Formula, Space group, System, Method, Mean atomic volume [Å^3/atom], expt.
BaO6Pa2, P-31m, -, r2SCAN, 19, -
GaNNd3, Pm-3m, -, PBE, 25, -
F12K5Mn3, P4/m, -, r2SCAN+U, 16, -
Ba2MnO6Si, C2/c, -, r2SCAN+U, 14, -
NbSeS, P63mc, -, r2SCAN+rVV10, 21, -
VReCl6, P-31m, -, r2SCAN+U+rVV10, 24, -
BeO5SrY2, I4/mcm, -, PBE, 12, -
RbAu2TaSe4, Ama2, -, PBE, 32, -
AgCl4Mn, R-3, -, r2SCAN+U, 25, -
KNbO2, P63/mmc, -, PBE, 13, -
AgMg5, P-62m, treated as non-magnetic, r2SCAN, 21, -
H4Na2Zn, I-42d, -, PBE, 15, -
Ag3Sb, Pmmn, -, PBEsol, 19, volume 19.03 Å³/atom (diffraction)
CMn3Rh, Pm-3m, -, r2SCAN, 12, -
Ca2N3V, Cmc2_1, -, PBE, 15, "Ca2N3V (C2/c): volume 14.09 Å³/atom (293 K, diffraction)"
Li3Al2, R-3m, -, PBE, 16, -
CdHgSn2Sr4, R-3m, -, r2SCAN, 33, -
Ca2Li2O4Sr, R-3m, -, r2SCAN, 13, -
HfPt2, I4/mmm, -, r2SCAN, 17, -
FeMnO8Re2, Cm, -, r2SCAN+U, 11, -
Ni6Sc2Y11, Cm, -, r2SCAN, 25, -
half-Heusler ErNiSb, F-43m, -, r2SCAN, 21, volume 20.55 Å³/atom (diffraction)
InLu3O6, R3, -, r2SCAN, 13, -
TbAsS, Pnma, -, r2SCAN, 21, -
MgIrBi, F-43m, -, r2SCAN, 22, -
Ba2LaNbO9Sc2, P-3m1, -, r2SCAN, 14, -
FeHf2W3, P6_3/mmc, -, r2SCAN, 17, -
CuKNiO3, C2/c, -, r2SCAN, 14, -
AgCl6Cs2Na, I4/mmm, -, HSEsol, 29, -
La2O3Se2Ti2, I4/mmm, -, r2SCAN, 18, -
ordered LiSr0.5Ca1.5, P6/mmm, -, r2SCAN, 41, -
La2MoO6, P-3m1, -, r2SCAN, 12, La2MoO6 (I-42m): volume 14.85 Å³/atom (diffraction)